DFT results

1. BaVS3 in P63/mmc: hybrid DFT (HSE06) calculated bandgap energy 0.00 eV
2. ZrTi3Si3Ge in Pm, biaxial ε∥ = -1.5%, (001) plane: DFT-PBEsol calculated bandgap energy 0.00 eV
3. HfZr4Ti3Si8 in Pm: WC calculated bandgap energy 0.00 eV
4. As2Te3 in C2/m: hybrid DFT (HSE06) calculated bandgap energy 0.55 eV [measured: band gap = 1.0 eV (298 K)]
5. W2S3Se in Pmm2: GW (G0W0@PBE) calculated bandgap energy 1.37 eV
6. GeSiO4 in Cmmm, biaxial ε∥ = +3%, (001) plane: HSE06@PBE calculated bandgap energy 4.67 eV
7. WSiGe in P3212, -1.5% uniaxial strain along [0001]: PBE0 (remark: doubtful: the run may have ended in a false, metastable or unconverged electronic or spin state) calculated bandgap energy 0.00 eV
8. MoS2, 2D sheet: HSE06@PBE calculated bandgap energy 2.17 eV
9. rhombohedral LaFeO3, biaxial ε∥ = -1.5%, (0001) plane: DFT-PBE (remark: doubtful) calculated bandgap energy 0.60 eV
10. FeGe2 in Fmmm, biaxial ε∥ = -1%, (110) plane: DFT-PBEsol calculated bandgap energy 0.00 eV [measured: unstrained FeGe2 (I4/mcm): band gap = 0 eV (metallic, no gap)]
11. InSbS3, 2D sheet: HSE06@PBE calculated bandgap energy 2.09 eV
12. In6PNAs4 in Pmm2: hybrid DFT (HSE06) (remark: doubtful: the step to a band edge, which was taken from another method's bands, may not hold here) calculated bandgap energy 0.00 eV